First-principles data

derived from HSE06, and from the study of doping limits (r2SCAN+rVV10, against HSE06's band edges) run on Be₄CdTe₅ (space group I-4m2) finished: energy span from the hole-doping limit to the electron-doping limit = 2.30 eV
r2SCAN run on NdHoB2N4 (space group R32), (10-11) surface finished: surface energy per unit area = 1.51 J/m2
r2SCAN run on GaZr₂Hf (space group P4/mmm) finished: formation enthalpy = -0.31 eV per atom
HSE06 run on AlGaP₂ (space group Pmc2₁) finished: formation enthalpy = -0.62 eV per atom
r2SCAN+U run on scheelite-type CaMoO4 (space group I41/a) finished: calculated E_g (direct) = 3.85 eV [measured: band gap = 3.79 eV (tetragonal scheelite, powder, UV-vis diffuse reflectance)]
r2SCAN run on CoGe₃ (space group Cmmm) finished: net spin moment = 0.00 μB/atom
r2SCAN run on Ba4CaZnSe2O12 (space group R-3m), (0001) surface finished: surface energy per unit area = 0.86 J/m2
r2SCAN run on Re₄YSi₂ (space group P4₂/mnm), no spin finished: formation enthalpy = -0.52 eV per atom